First-principles data

According to LDA, NaAlSSe (11-20) (space group R3m, No. 160) (12.6 Å slab) has an ionization energy of 5.07 eV.

According to PET-OMat-S (machine-learned potential), a V_Zr (q = 0) center in ordered Hf0.6Zr0.4N (space group R-3m, No. 166) (30-atom supercell, elemental reference states) has a formation energy of 2.63 eV.

At the WC level, a P_S center (site 4 of 4) in MgCd2S2Se (space group P3m1, No. 156) (6.25% P substitution) (remark: doubtful: the moment doesn't fit the electron count, so bands are partly filled on this k-mesh) shows a net spin moment of the cell of 0.796 μB and a largest spin moment on one atom of 0.402 μB.

At the GGA-PBE level, ordered Ge0.5Sn0.5O2 (010) (space group Cmmm, No. 65) (6.6 Å slab) shows a calculated band gap of 1.26 eV.

At the GGA-PBE level, wurtzite Si0.5Ge0.5 (remark: doubtful: it includes the strain energy of another functional's geometry) shows a formation energy of 0.05 eV/atom.

According to HSE06@PBE, a 2D sheet of MgAl2H8 has an ionization energy of 8.69 eV.

At the GGA-PBEsol level, InGaAlBP4 (space group Cm, No. 8) (remark: doubtful) shows a mean electronic relative permittivity of 10.95 and a long-wavelength refractive index (mean over directions) of 3.309.

At the PBE0@PBE level, anatase HfO2 (space group I41/amd, No. 141) shows a calculated smallest direct gap of 7.299 eV. Measurements on HfO2 (monoclinic, P21/c) find a smallest direct gap of 5.61 eV (powder, 300 K, diffuse reflectance).

According to GGA-PBE, Zintl phase NaTl (001) (17.3 Å slab) has a surface energy of 0.35 J/m2.

At the LDA level, HgAg3 (111) (space group Pm-3m, No. 221) (9.4 Å slab) shows a density of states within about 0.2 eV of the Fermi level of 0.430 states/eV per atom.

At the HSE06@PBE level, a 2D sheet of SnSO4 (space group Pnma, No. 62) (1L) shows a calculated band gap of 5.61 eV.

At the r²SCAN level, the (100) surface of In2BSb3 (space group Imm2) (4.2 Å film) shows an ionization energy of 4.91 eV.

According to GGA-PBEsol, MgCd2ZnS4 (space group P3m1, No. 156) has a bulk modulus of 63 GPa.

According to GGA-PBE, monoclinic ZrO2 (010) (5.2 Å slab) has an ionization energy of 3.84 eV.

According to GGA-PBEsol, HfZrRu2Sb2 (11-20) (space group R3m, No. 160) (6.6 Å slab) (remark: doubtful: the cell's symmetry or starting geometry may have kept it from a lower structure) has a work function of 4.02 eV.

According to PBE+D3(BJ), wurtzite ZnS (11-20) (space group P63mc, No. 186) (3.8 Å slab) (remark: doubtful: it includes the strain energy of another functional's geometry) has a surface energy of 0.62 J/m2.